Calculated properties

Ge2N2O [Cmc2_1] by DFT (r2SCAN) -> unit-cell edge length a 9.330 Å, lattice constant b 5.775 Å, c 5.124 Å; vs observed: a = 9.312, b = 5.755, c = 5.105 Å (diffraction, on the paper's own axes)
SrCoGe2 [R-3m] by DFT (r2SCAN) -> unit-cell edge length a 4.041 Å, c 17.07 Å
LaGa2Al2 [I4/mmm], lanthanum-site barium, on 1 of 9 sublattice sites by DFT (r2SCAN) -> unit-cell edge length a 4.306 Å, c 11.06 Å, average distance from the impurity site to the 16 nearest atoms 3.434 Å, per-atom volume change ΔV/V_0 1.101 %
Ba2ScPd4Sb3 [C222], barium-site lanthanum, on 1 of 6 sublattice sites by DFT (r2SCAN) -> unit-cell edge length a 6.533 Å, lattice constant b 6.545 Å, c 11.20 Å, average distance from the impurity site to the 16 nearest atoms 3.551 Å, per-atom volume change ΔV/V_0 -1.060 %